DFT results

| compound | symmetry | theory | remark | result | expt. |
|---|---|---|---|---|---|
| bcc Fe | No. 229 | B3LYP | - | lattice parameter a 2.922 Å | a = 2.866 Å (bcc, powder XRD) |
| NdGaO₃ | No. 62 | GGA-PBEsol | - | highest Γ phonon frequency (with NAC) 668 cm^-1 | - |
| Ag₂In₂GeSe₆ | No. 9 | r2SCAN+D3 | - | computed lowest direct bandgap 0.82 eV | optical gap = 1.59 eV (single crystal, 200 K) |
| D03-ordered Fe₃Al | - | rev-vdW-DF2 | - | elastic stiffness constant C33 226 GPa; elastic stiffness constant C44 146 GPa; elastic stiffness constant C66 146 GPa | C44 = 124.8 GPa (DO3) |
| B2 YAu | No. 221 | r2SCAN, corrected for spin-orbit coupling | - | E_form -0.94 eV atom⁻¹ | - |
| DyCuGe | No. 186 | B3LYP | - | lattice parameter a 4.278 Å; lattice constant c 7.453 Å | a = 4.231, c = 7.179 Å (polycrystal, 300 K, powder XRD) |
| SiI₄ | No. 205 | HSEsol | - | E_form -0.42 eV atom⁻¹ | formation enthalpy = -45.3 kcal/mol (298 K) |
| galena (PbS) | No. 225 | BLYP | - | volume per atom 28.9 Å3/atom | volume = 25.86 Å³/atom (120 K, diffraction) |
| orthorhombic CsPbBr₃ | No. 62 | LAK | it relaxed far from the starting structure | G_iso 6.60 GPa; isotropic Young's modulus 17.8 GPa; isotropic transverse contraction ratio 0.347; elastic stiffness constant C11 32.3 GPa; elastic stiffness constant C12 14.6 GPa; elastic stiffness constant C13 17.7 GPa | Young's modulus = 15.8 GPa |
| Ca4Al6WO16 | I-43m | BLYP | - | elastic stiffness constant C33 107 GPa; elastic stiffness constant C44 52.5 GPa; elastic stiffness constant C66 52.5 GPa | - |
| yellow-phase CsSnI₃ | No. 62 | optB88-vdW | - | E_form -1.03 eV atom⁻¹ | - |
| C15 LuFe₂ | No. 227 | r2SCAN+D4 | - | E_form -0.05 eV atom⁻¹ | - |
| hexagonal CuS | - | r2SCAN0 | - | computed VBM–CBM gap 0.00 eV | - |
| wolframite InTaO₄ | No. 13 | B3LYP | - | incompressibility 182 GPa | bulk modulus = 179 GPa (wolframite) |
| filled skutterudite CeFe4P12 | Im-3 | HSE06 hybrid DFT | - | net magnetization 0.00 μ_B/atom | - |
| Na₂CdGe₂S₆ | No. 9 | r2SCAN meta-GGA | - | volume per atom 24.5 Å3/atom | volume = 23.99 Å³/atom (296 K, diffraction) |
| Heusler Fe₂VSn | - | HSEsol | - | lattice parameter a 6.032 Å | a = 5.959 Å (diffraction) |
| Ba₉SrTi₁₀O₃₀ | No. 75 | B3LYP | - | volume per atom 13.5 Å3/atom | - |
| spinel CdCr₂Se₄ | No. 227 | HSE06+D3 | D3 may have made this false | Debye characteristic temperature 264 K | Debye temperature = 360 K (spinel, 90 K) |
| beta-Mo₂N | - | PBE+U | in its own antiferromagnetic order | net magnetization 0.00 μ_B/atom | - |
| cubic KZnF₃ | - | HSEsol | - | elastic stiffness constant C33 148 GPa; elastic stiffness constant C44 36.9 GPa; elastic stiffness constant C66 36.9 GPa | C44 = 38.1 GPa |
| YAG (Y3Al5O12) | Ia-3d | r2SCAN0 | - | elastic stiffness constant C33 355 GPa; elastic stiffness constant C44 121 GPa; elastic stiffness constant C66 121 GPa | C44 = 114 GPa (garnet, single crystal) |
| YNi₂B₂C | No. 139 | HSE06+D3 | - | volume per atom 10.3 Å3/atom | - |
| Ni₂SiO₄ spinel | - | r2SCANh | - | G_iso 113 GPa; isotropic Young's modulus 291 GPa; isotropic transverse contraction ratio 0.291; elastic stiffness constant C11 386 GPa; elastic stiffness constant C12 155 GPa; elastic stiffness constant C13 155 GPa | shear modulus = 106 GPa (spinel, single crystal, 298 K), C11 = 366 GPa (spinel, single crystal, 298 K), C12 = 155 GPa (spinel, single crystal, 298 K); Ni2SiO4 (olivine, Pnma): Poisson's ratio = 0.29 (single crystal, 298 K, Hill average of single-crystal constants, Brillouin scattering) |